Calculated properties

ordered Mg<sub>0.2</sub>Hg<sub>0.8</sub>S<sub>0.2</sub>Se<sub>0.2</sub>Te<sub>0.6</sub> in Cm, no. 8; HISS; theoretical band gap: 0.56 eV
Nb<sub>6</sub>IrPt in Pm-3, no. 200; r2SCAN; density of states within about 0.4 eV of the Fermi level: 0.849 states/eV per atom; shear modulus (Hill average): 99.39 GPa; Young's modulus (Hill average): 260.2 GPa; highest zone-centre vibration of the computed cell: 279.5 cm⁻¹; energy of mixing from Nb3Pt and Nb3Ir in the Pm-3n structure: -1.791 meV/atom; Poisson's ratio (Hill average): 0.309
In<sub>2</sub>Bi<sub>2</sub>S<sub>5</sub> in P-3m1, no. 164, same cell size and shape as In<sub>2</sub>Bi<sub>2</sub>Se<sub>5</sub>; rVV10; theoretical band gap: 0.00 eV
Lu<sub>2</sub>H<sub>2</sub>ClI<sub>3</sub> in P3m1, no. 156; r2SCAN+D3(BJ) (remark: without LO-TO splitting); top optical phonon: 1024 cm⁻¹
ordered Zn<sub>0.5</sub>Mg<sub>0.5</sub>Se<sub>0.25</sub>Te<sub>0.75</sub> in R3m, no. 160, uniaxial [11-20] strain of -2%; HSE06; mean transverse strain: 0.584 %
TiRhPtAu in Pmmm, no. 47; r2SCAN; density: 14.85 g/cm³; mean distance to the nearest neighbour: 2.736 Å; lattice constant a: 3.777 Å; lattice constant b: 3.958 Å; lattice constant c: 4.060 Å; mean distance from the Ti site to its 12 nearest neighbours: 2.781 Å
Li3EuBi2S6 in C2/m; MACE-MPA-0 (machine-learned potential); lowest optical phonon at the zone centre (negative if imaginary): 46.62 cm⁻¹
HfIrAu<sub>2</sub> in P4/mmm, no. 123; vdW-DF3-opt2; energy of formation: -0.41 eV per atom
Cd<sub>4</sub>Co in I4/m, no. 87, under biaxial strain of +1.5% in the (001) plane; r2SCAN (remark: doubtful: this method may have relaxed the cell to another structure than the given one; without LO-TO splitting); top optical phonon: 219 cm⁻¹
In2Ga3P3Bi2 in R3m; r2SCAN+SOC; density of states within about 0.2 eV of the Fermi level: 0.122 states/eV per atom
Ca<sub>2</sub>PtSe in P4/mmm, no. 123; PET-MAD-S 1.6 (machine-learned potential); elastic constant C44: 16.30 GPa; Poisson's ratio (Hill average): 0.274; longitudinal speed of sound in a polycrystal: 3.806 km/s; transverse speed of sound in a polycrystal: 2.124 km/s; elastic Debye temperature: 239.7 K
InGaS<sub>3</sub> in P6<sub>3</sub>/mmc, no. 194; PBEsol; energy of formation: -0.53 eV per atom
YNiAl2 in Cmcm; r2SCAN; resistivity at 300 K: 19.4 μΩ cm
CaOBr in C2/m, no. 12; optB88-vdW; volume: 21.8 Å³ per atom
TiW2MoSi8 in Pmmm; PBEsol; density of states within about 0.4 eV of the Fermi level: 0.251 states/eV per atom; shear modulus (Hill average): 170.5 GPa; Young's modulus (Hill average): 400.7 GPa; Poisson's ratio (Hill average): 0.175; longitudinal speed of sound in a polycrystal: 7.556 km/s; transverse speed of sound in a polycrystal: 4.742 km/s
SrPdPt<sub>2</sub>O<sub>6</sub> in Cmmm, no. 65, under biaxial strain of +1.5% in the (100) plane; r2SCAN (remark: without LO-TO splitting); top optical phonon: 672 cm⁻¹
ScAuGe in P6<sub>3</sub>mc, no. 186, uniaxial [11-20] strain of -0.5%; r2SCAN; volume: 18.6 Å³ per atom [measured: unstrained ScAuGe (P63mc): volume 18.34 Å³/atom (diffraction)]
ordered Hf<sub>0.5</sub>Ti<sub>1.5</sub>Ge in I4mm, no. 107; optB88-vdW; energy of formation: -0.58 eV per atom
Li<sub>4</sub>SrBi<sub>2</sub> in R-3m, no. 166; PBEsol (remark: without LO-TO splitting); top optical phonon: 365 cm⁻¹
YHfZr<sub>2</sub>N in P4/mmm, no. 123; PET-MAD-S 1.6 (machine-learned potential); lowest optical phonon at the zone centre (negative if imaginary): 124.1 cm⁻¹
Li<sub>7</sub>O<sub>2</sub>Cl<sub>3</sub> in I4/mmm, no. 139; r2SCAN; theoretical smallest direct gap: 6.030 eV
InScGe<sub>2</sub>O<sub>7</sub> in C2, no. 5; SevenNet-0+D3(BJ) (machine-learned potential); volume: 12.9 Å³ per atom
LaAuSe<sub>2</sub> in Pnnm, no. 58; HSE06; lattice constant a: 6.591 Å; lattice constant b: 7.591 Å; lattice constant c: 4.614 Å; density: 7.105 g/cm³; mean distance to the nearest neighbour: 2.590 Å; shortest distance from La to its first shell of neighbours: 3.039 Å
calcium sulfide (CaS) in P6<sub>3</sub>/mmc, no. 194, uniaxial [11-20] strain of -0.5%; r2SCAN; volume: 23.4 Å³ per atom [measured: unstrained CaS (Fm-3m): volume 23.03 Å³/atom (diffraction)]
InGa3Te3Se in P3m1, +0.75% biaxial strain in the (0001) plane; rVV10; energy relative to the unstrained cell: 0.692 meV/atom; mean in-plane stress, positive in tension: 0.482 GPa
Mg3HgS4 in P-43m, at 3 GPa; evGW@r2SCAN; theoretical smallest direct gap: 4.014 eV
KLiO in P4/nmm, no. 129; PBEsol; energy of formation: -1.45 eV per atom
MgPd3Ag2 in P-3m1; GAM (remark: without LO-TO splitting); top optical phonon: 238 cm⁻¹
ZrNi<sub>2</sub>P<sub>2</sub> in P-3m1, no. 164; r2SCAN; density: 6.282 g/cm³; mean distance to the nearest neighbour: 2.305 Å; lattice constant a: 3.690 Å; lattice constant c: 6.064 Å; mean distance from the Zr site to its 6 nearest neighbours: 2.675 Å
Cs<sub>2</sub>TiSe<sub>3</sub> in Cmcm, no. 63, under biaxial strain of +1% in the (010) plane; SG4; theoretical smallest direct gap: 0.831 eV
ordered Hg<sub>0.2</sub>Zn<sub>0.8</sub>S<sub>0.4</sub>Te<sub>0.6</sub> in R3m, no. 160; r2SCAN; lattice constant a: 4.178 Å; lattice constant c: 51.74 Å; density: 5.790 g/cm³; mean distance to the nearest neighbour: 2.488 Å
Pb4SbBiO in I4mm; SevenNet-0 (machine-learned potential) (remark: doubtful: it relaxed to a cell whose proportions differ from the given one's by over 8%); lowest optical phonon at the zone centre (negative if imaginary): -36.27 cm⁻¹